First-principles data

Pt8Cu3Ag5(0001) [R-3m, No. 166]
functional: RPA, on RPBE's structures
OH adsorption energy (RPA): 0.63 eV
O adsorption energy (RPA): 0.89 eV
adsorption energy difference (O minus OH) in the random phase approximation: 0.26 eV

TlIn7P8S32 [I-4, No. 82]
functional: r2SCAN meta-GGA
electronic contribution to the dielectric constant from r2SCAN: 5.59

Li2Ag8Pb5Mg5S20 [I-4, No. 82]
functional: r²SCAN+rVV10
mass per unit volume: 5.68 g/cm³
E_hull (compound itself excluded from the hull): 94 meV per atom
cohesive energy of the solid: 3.52 eV atom⁻¹
DOS at the Fermi level: 0.26 per eV per atom

Tl2Sc6Sb3Te6(0001) [P6_3/mcm, No. 193]
functional: r2SCAN meta-GGA
surface energy γ: 0.13 J/m^2

CaCd11Zn11BeO24 [P1, No. 1]
functional: B3LYP
enthalpy of formation: -1.50 eV atom⁻¹

BiGaO3 [P4mm]
functional: r²SCAN+D4
enthalpy of formation: -1.72 eV atom⁻¹

Ti4O5 [I4/m]
functional: DFT (PBEsol)
mass per unit volume: 5.10 g/cm³
E_hull (compound itself excluded from the hull): 39 meV per atom
DOS at the Fermi level: 0.39 per eV per atom

AgPO3 [C2/c, No. 15]
functional: r2SCAN meta-GGA
volume per atom: 14.6 A^3/atom
experiment: AgPO3 (P21/c): volume = 13.24 Å³/atom (293 K, diffraction)

Ce2HfO5 [Pnma, No. 62]
functional: r2SCAN meta-GGA
K0: 122 GPa

ordered Cs0.5K0.5Ge [P23, No. 195]
functional: HSE06 hybrid DFT
computed energy gap: 1.34 eV

Ca3SiO [P63/mmc]
functional: r²SCAN+rVV10
enthalpy of formation: -1.40 eV atom⁻¹

CaMgAlPN4 [P31]
functional: r2SCAN meta-GGA
enthalpy of formation: -1.30 eV atom⁻¹

Y3Ni8Ge8(118) [I4/mmm, No. 139]
functional: r2SCAN meta-GGA
remark: on (118), with the saddle 0.49 eV below the gas
dissociative adsorption barrier of gas-phase H2O (r2SCAN): 0.00 eV

PrCo2Ga [Pmma, No. 51]
functional: r2SCAN meta-GGA
enthalpy of formation: -0.28 eV atom⁻¹

RbNi6In3Sb2 [P-3m1, No. 164]
functional: DFT (PBEsol)
volume per atom: 18.8 A^3/atom

KDySe2 [R-3m, No. 166], start: r²SCAN
functional: G0W0@r²SCAN
remark: 4f levels left out
minimum direct band gap Eg (G0W0 on r2SCAN): 4.48 eV
G₀W₀/r²SCAN gap difference Eg(direct) − Eg(fundamental): 0.90 eV

W4Co15 [P6_3/m, No. 176], H interstitial
functional: r2SCAN meta-GGA
E_bind (single H interstitial): -0.08 eV
relaxation volume of one H interstitial: 1.3 Å^3
change in total cell magnetisation on addition of one hydrogen atom: 0.03 μB
net magnetic moment reduction caused by one added H atom: -0.03 μB

VNiPt2 [Pmmn, No. 59]
functional: r2SCAN meta-GGA
mass per unit volume: 15.50 g/cm³
E_hull (compound itself excluded from the hull): -35 meV per atom
cohesive energy of the solid: 5.67 eV atom⁻¹
DOS at the Fermi level: 0.63 per eV per atom

GeOsS [P212121]
functional: HSE06 hybrid DFT
computed energy gap: 1.21 eV

Pb2Zr11N10 [R-3m, No. 166]
functional: r2SCAN meta-GGA
mass per unit volume: 7.98 g/cm³
E_hull (compound itself excluded from the hull): 30 meV per atom
cohesive energy of the solid: 6.75 eV atom⁻¹
DOS at the Fermi level: 0.24 per eV per atom

CsAcO2 [R-3m, No. 166]
functional: r²SCAN+rVV10
volume per atom: 22.5 A^3/atom

BiAl(BO3)2 [P-31c, No. 163], neutral O monovacancy, at the O-rich extreme
functional: r2SCAN meta-GGA
defect formation energy: 6.02 eV

Zr9Ta7N24 [R3, No. 146]
functional: r2SCAN meta-GGA
net spin moment: 0.00 μ_B/atom

Hg3Zn3Se4S2 [I-42d, No. 122]
functional: G0W0@r²SCAN (with r²SCAN's spin-orbit coupling added)
computed G0W0+SOC direct band gap: 1.20 eV
computed difference between the direct and fundamental band gaps (G0W0+SOC): 0.00 eV